DFT results

- SrCaGe (space group Pnma), (001) surface, 18.4 Å film: HSE06@PBE calculated smallest direct gap 0.446 eV
- LiInSe2 (space group Pna2_1, orthorhombic), (010) surface plane, film 4.3 angstroms in thickness: PBEsol+D3 calculated smallest direct gap 2.219 eV; vs experiment: bulk LiInSe2 (Pna21): band gap 2.85 eV
- orthorhombic MgGeN2, (100) surface plane, film 5.5 angstroms in thickness: DFT-LDA calculated smallest direct gap 1.633 eV; vs experiment: MgGeN2 (Pna21): band gap 4.28 eV (film, optical transmittance)
- 2H-SnS2 (space group P-3m1), sheet, 1 layer: PBEsol+D3 calculated smallest direct gap 1.829 eV; vs experiment: bulk SnS2 (CdI2 type (C6), P-3m1): smallest direct gap 2.88 eV (direct transition, optical absorption)